{"compound": "ZrN", "space_group": "Immm, No. 71", "method": "PBE", "mean atomic volume [Å^3/atom]": 12.1, "expt.": "ZrN (Fm-3m): volume = 11.99 Å³/atom (diffraction)"}
{"compound": "CdCoC2O6", "space_group": "R-3, No. 148", "method": "PET-OMat-S (machine-learned potential)", "S-wave velocity of the polycrystalline material [km s⁻¹]": 3.058, "Debye temperature from elastic wave velocities [K]": 461.1}